Simulation summary

compound	symmetry	case	expt.	method	remark	result
InGaSe₂	C2/m	freestanding sheet, 3-layer stack	-	HSE06@PBE	-	calculated Eg (direct) 1.574 eV
TaSiC₂	R3m	neutral vacancy on the tantalum sublattice, relative to the pure elements, supercell of 28 atoms	-	GGA-PBEsol	-	formation energy E_f 3.78 eV
In2SeS	P3m1	sheet, 2 layers	-	PBE+D3(BJ)	-	calculated Eg 1.22 eV
Sb4SeS5	-	sheet	-	GGA-PBE	-	mixing enthalpy ΔH_mix with respect to Sb₂Se₃ and Sb₂S₃ in the same 2D structure 12.22 meV atom⁻¹
In₃NAs₂(100) surface	I4̄m2	slab thickness = 8.1 Å	-	GGA-PBEsol	doubtful	work function 4.66 eV
Sb₂Se₂Te	R3m	-	volume 28.79 Å³/atom (diffraction)	MACE-MPA-0+D3(BJ) (machine-learned potential)	-	mean atomic volume 27.9 Å^3/atom
MgCdZn₂S₄(112̄0) surface	R3m	slab thickness = 5.9 Å	-	GGA-PBEsol	-	mean nearest-neighbor separation 2.314 Å; vertical distance between the film's topmost and bottommost nuclei 4.450 Å; minimum atomic pair distance r_min 2.239 Å
L12 TiZn3	Pm-3m	(111) surface, 11.1 Å film	-	MS2	-	density of states within about 0.2 eV of the Fermi energy 0.742 states/eV per atom
SnSi₂Ge₃	P3m1	indium incorporated on the tin sublattice, on 1 of 4 sublattice sites	-	GGA-PBEsol	-	density of states within about 0.4 eV of the Fermi energy 0.104 states/eV per atom
fergusonite YNbO4	C2/c	N substituting for O (3-fold site), 6.25% N	undoped YNbO4 (C2/c): band gap 4.1 eV	GGA-PBEsol	-	calculated largest spacing between adjacent energy levels near the Fermi level 2.481 eV; calculated highest occupied to lowest unoccupied eigenvalue gap 0.501 eV
Hf₃ZrSe₈	P3̄m1	neutral vacancy on the hafnium sublattice (site 2 of 2), relative to the pure elements, supercell of 36 atoms	-	PBE+D3(BJ)	-	formation energy E_f 7.27 eV
CoPt2NiSi4	Pm	Al substituting for Ni, 1 in 4	-	r²SCAN	-	density of states within about 0.4 eV of the Fermi energy 0.265 states/eV per atom
Zr₂HfGeO₈	I4̄	nitrogen incorporated on the oxygen sublattice (3-fold site), on 1 of 16 sublattice sites	-	revTPSS	-	calculated largest spacing between adjacent energy levels near the Fermi level 2.450 eV; calculated highest occupied to lowest unoccupied eigenvalue gap 1.387 eV
NiCu₃	R3̄m	-	-	GGA-PBEsol	-	length of lattice vector a 2.495 Å; cell length c 24.58 Å; D_calc 9.373 g/cm3; mean nearest-neighbor separation 2.485 Å; minimum atomic pair distance r_min 2.481 Å
TiMo₃S₈	P6̄m2	neutral vacancy on the molybdenum sublattice (site 2 of 2), 36-atom host supercell	-	LAK	-	density of states within about 0.4 eV of the Fermi energy 0.349 states/eV per atom
lanthanum aluminum oxide(100) surface	I4/mcm	slab thickness = 5.4 Å	-	GGA-PBE	-	E_surf 1.03 J/m^2
Mg₂SnS₃	Immm	-	-	GGA-PBEsol	-	wavenumber of the lowest-lying optical phonon at the Brillouin zone centre (negative if imaginary) 91.76 1/cm
SrMg2	P63/mmc	neutral Mg vacancy (site 1 of 2), 36-atom cell	-	LDA	-	mean outward NN displacement Δr around the defect 0.008 Å; largest displacement magnitude among host-lattice atoms 0.045 Å
Al₃In₉S₁₄	Pm	-	-	PET-OMat-S (machine-learned potential)	doubtful: the cell and its end members may not have kept one structure	enthalpy of mixing ΔH_mix from the P21/m end members In₆S₇ and Al₆S₇ 8.976 meV atom⁻¹
WMoSe₄	P6̄m2	neutral selenium-on-tungsten antisite defect, 24-atom host supercell	-	TPSS	-	net spin magnetic moment per cell 0.038 μ_B; maximum spin magnetic moment on a single atom 0.019 μ_B
orthorhombic barium iodide	Pnma	-	-	HSE06@PBE	-	calculated Eg 4.41 eV
LuLa	-	(11-20) film, about 11 Å thick	-	optB88-vdW	-	calculated Eg 0.00 eV
yttrium orthoaluminate	R3̄c	-	YAlO3 (P63/mmc): volume 12.34 Å³/atom (diffraction)	GGA-PBE	-	mean atomic volume 10.4 Å^3/atom
Cd3Zn5S8	P3m1	-	-	r²SCAN	-	calculated largest spacing between adjacent energy levels near the Fermi level 1.703 eV; calculated highest occupied to lowest unoccupied eigenvalue gap 1.703 eV